GGA-PBEsol gives trigonal BaO₆Sb₂ (P-31m, trigonal) a lattice constant a of 5.347 Å, a lattice constant c of 5.776 Å, a density of 5.537 g/cm³, a mean distance to the nearest neighbour of 2.089 Å, a shortest distance from O to its first shell of neighbours of 2.013 Å and a longest distance from O to its first shell of neighbours of 2.013 Å. When it is measured, a = 5.304, c = 5.76 Å (lower of two quoted experimental values). SCAN gives monoclinic HfN₃Ti₂ (C2/m, monoclinic) a density of states within about 0.4 eV of the Fermi level of 0.371 states/eV per atom. PBE+D3(BJ) predicts that a freestanding sheet of OSSn₂ (+1% biaxial strain in its plane) (remark: doubtful) has an electron affinity of 3.43 eV. LDA gives orthorhombic PbS (Cmcm, orthorhombic) a calculated band gap of 0.93 eV. Experimentally, PbS (phase not stated) has a band gap of 0.41 eV (bulk value). GGA-PBEsol predicts that tetragonal AgGeZr (I4/mmm, tetragonal) has a formation energy of -0.56 eV per atom. GGA-PBEsol gives α-quartz-type FeO₄P (-0.5% biaxial strain in the (11-20) plane) (remark: not the ground state; doubtful: the result may have an error that comes from the set-up or the analysis) a hole mass (harmonic mean over directions) of 4.024 m_e. rev-vdW-DF2 gives monoclinic Cu₂F₂O (C2/m, monoclinic) (on the lattice of Sn2OF2) a magnetic moment of 0.40 μB per atom. r²SCAN gives B3P2N (Cmc21) a density of 3.098 g/cm³, a mean distance to the nearest neighbour of 1.776 Å, a lattice constant a of 3.005 Å, a lattice constant b of 15.58 Å, a lattice constant c of 4.964 Å and a mean distance from the N site to its 4 nearest neighbours of 1.708 Å.